ordered In₀.₅Al₁.₅NP [Pm, No. 6] by PBE → ΔHf -0.56 eV/atom
ordered W₀.₅Mo₀.₅P₁.₅As₀.₅ [Cm, No. 8] by r2SCAN → a-axis lattice constant 11.33 Å, length of lattice vector b 3.198 Å, c-axis length 5.075 Å, volumetric mass density 8.083 g/cm^3, mean nearest-neighbour (NN) spacing 2.305 Å, conventional unit cell angle β 90.85 degrees
Sc₅InN₆ [P2/m, No. 10] by PET-OMAD-S (machine-learned potential) → compression modulus 198 GPa
ordered Hf₀.₅Zr₀.₅O₂ [Cmmm, No. 65], +1.5% biaxial strain parallel to (001) by PET-OMat-S (machine-learned potential) → volume 13.2 Å³/atom
Ge3Si3N8 [C2], +0.8% uniaxial strain along [001] by mBJ → theoretical VBM–CBM gap 4.01 eV
Cs₂Co₃N₂S [P6/mmm, No. 191] by LDA → volume 24.2 Å³/atom
α-Ta₂C, ε_biax = +2.4% in the (0001) plane, all other strains zero by PBEsol → DOS at the Fermi level 0.247 states/eV per atom, average vF 4.015 10⁵ m/s, E_strain 30.56 meV/atom, average in-plane stress (tensile positive) 14.23 GPa
NiAs-type TiSb, +2% axial strain in the [0001] direction by PBEsol → ⟨ε⊥⟩ -0.899 %
cubic ScN, +2.4% biaxial strain parallel to (001) by WC → volume 11.6 Å³/atom [measured: unstrained ScN (Fm-3m): volume = 11.39 Å³/atom (diffraction)]
Co [Fm-3m, No. 225] by PBEsol → stiffness matrix element C12 202.5 GPa, stiffness matrix element C44 171.3 GPa, largest atomic spin magnetic moment 1.690 μB, polycrystalline Poisson's ratio ν (Hill average) 0.292, longitudinal wave velocity of the polycrystalline aggregate 6.598 km s⁻¹, transverse wave speed cT in a polycrystalline solid 3.574 km s⁻¹ [measured: C12 = 160 GPa (298 K), C44 = 92 GPa (298 K), Poisson's ratio = 0.337 (β (fcc), 298 K); Co (P63/mmc): transverse speed of sound = 3000 m/s, or 3 km/s; Co (cubic close-packed (fcc), nanocrystalline, Fm-3m): ordered moment = 1.8 μB (film, 21.6 nm, for Co, 300 K, SQUID magnetometry); Co (hcp, P63/mmc): longitudinal speed of sound = 5798 m/s (polycrystal)]
Re3Fe3Pt2 [Amm2] by PBEsol → volume 13.2 Å³/atom
PtNiGe [Pmn2₁, No. 31] by PBE → density of states within about 0.4 eV of the Fermi energy 0.255 states/eV per atom
Pt₇Ni [P2/m, No. 10], +2% biaxial strain parallel to (001) by MACE-MPA-0 (machine-learned potential) → E_strain 11.26 meV/atom, average in-plane stress (tensile positive) 5.570 GPa
Ca6AuGa [C2/m] by PET-OMAD-S (machine-learned potential) → Hill shear modulus 12.80 GPa, VRH Young's modulus 32.57 GPa
LiO [P-62m, No. 189] by PBEsol → volumetric mass density 2.365 g/cm^3, mean nearest-neighbour (NN) spacing 1.765 Å, a-axis lattice constant 5.325 Å, c-axis length 3.935 Å, average Li-site bond length (6 nearest neighbors) 2.046 Å [measured: LiO (P63/mmc): density = 2.31 g/cm³]
TaW₆ [I4/mmm, No. 139], +1.5% biaxial strain parallel to (001) by r2SCAN → theoretical VBM–CBM gap 0.00 eV
K6CoO4 [P63mc] by PBE+U → ΔHf -1.32 eV/atom
CoPd₂Ni [Cm, No. 8] by EAM (force field) → compression modulus 173 GPa
BaK2S2 [P-3m1], +1% uniaxial strain along [11-20], other dimensions held by PBEsol → mean nearest-neighbour (NN) spacing 3.080 Å, shortest S nearest-neighbour distance 3.038 Å, longest S bond length in the first coordination shell 3.324 Å
TaCo₃ [R-3m, No. 166], uniaxial strain ∥ [0001]: +4.5%, transverse dimensions constant by MACE-MPA-0 (machine-learned potential) → E_strain 26.53 meV/atom, uniaxial stress (tension positive) 14.58 GPa
HfSnSe3Te [Cm], +1% biaxial strain in the (100) plane by PBE+D3(BJ) (remark: doubtful) → E_strain 1.371 meV/atom
Ba₂FeTaO₆ [Fm-3m, No. 225] by PBE → volume 13.7 Å³/atom
HfZrTi2S8 [Cmm2], +2% biaxial strain in the (001) plane by r2SCAN → hole effective mass (harmonic mean over directions) 0.342 m0
HfZr₅N₆ [P-6m2, No. 187] by PET-OMat-S (machine-learned potential) → stiffness matrix element C44 114.7 GPa, polycrystalline Poisson's ratio ν (Hill average) 0.248, longitudinal wave velocity of the polycrystalline aggregate 7.152 km s⁻¹, transverse wave speed cT in a polycrystalline solid 4.139 km s⁻¹, Debye temperature ΘD from the average sound velocity 596.0 K
NaLi₂H₃ [P-3m1, No. 164], +1% axial strain in the [11-20] direction by PBE → volume 10.1 Å³/atom
NbSe₂Br₂ [C2/m, No. 12], +3.6% biaxial strain parallel to (001) by PBE → theoretical smallest valence-to-conduction band gap at the same k-point 0.724 eV
ScYAl2O6 [P-3m1], -0.8% biaxial strain in the (11-20) plane by LDA → hole effective mass (harmonic mean over directions) 1.122 m0
ordered AlSe₀.₇₅S₀.₂₅ [P3m1, No. 156] by PET-OMAD-S+D3(BJ) (machine-learned potential) → volume 22.5 Å³/atom
Li₂SiO₃ [Cmc2₁, No. 36], ε_biax = -3.6% in the (001) plane, all other strains zero by rigid-ion Morse (force field) → E_strain 20.33 meV/atom, average in-plane stress (tensile positive) -10.31 GPa
HfSnO4 [I41/a], at 8 GPa by PBEsol → theoretical VBM–CBM gap 3.28 eV
ordered Cd₀.₅Zn₀.₅S₀.₅Se₀.₅ [R3m, No. 160] by r²SCAN+SOC → ΔHf -0.84 eV/atom
Ta₂Ti₂CN [Pm, No. 6] by PBE → density of states within about 0.2 eV of the Fermi energy 0.502 states/eV per atom